{"compound": "Si (elemental silicon)", "space_group": "Pm-3m, cubic", "method": "PBEsol", "bulk modulus [GPa]": 106, "measured": "Si (diamond, Fd-3m): bulk modulus = 99 GPa"}
{"compound": "SrAu2Ga2", "space_group": "P4/nmm", "system": "at 3 GPa", "method": "PET-OMat-S (machine-learned potential)", "volume [Å³ per atom]": 21.2}
{"compound": "Au9Zn2Cu", "space_group": "Cmmm", "method": "r²SCAN+rVV10", "remark": "doubtful: it includes the strain energy of another functional's geometry", "energy of formation [eV per atom]": -0.10}
{"compound": "VSe (vanadium(II) selenide)", "space_group": "P63/mmc, hexagonal", "method": "TM", "remark": "not the ground state", "net moment [μB per atom]": 1.38}
{"compound": "Co3Pd", "space_group": "Imm2", "method": "MACE-MPA-0 (machine-learned potential)", "energy of formation [eV per atom]": 0.08}
{"compound": "CrS", "space_group": "P63/mmc", "method": "PBEsol", "remark": "not the ground state", "energy of formation [eV per atom]": -0.52, "measured": "CrS (phase not stated): formation enthalpy = -155.7 kJ/mol, or -0.8069 eV/atom (298 K)"}
{"compound": "PdCoSi", "space_group": "P63/mmc, hexagonal", "method": "r2SCAN", "density of states within about 0.2 eV of the Fermi level [states/eV per atom]": 0.594}
{"compound": "Co2AlTi", "space_group": "P4/mmm, tetragonal", "method": "PBEsol", "net moment [μB per atom]": 0.16, "measured": "Co2AlTi (Fm-3m): saturation moment per atom = 0.185 μB"}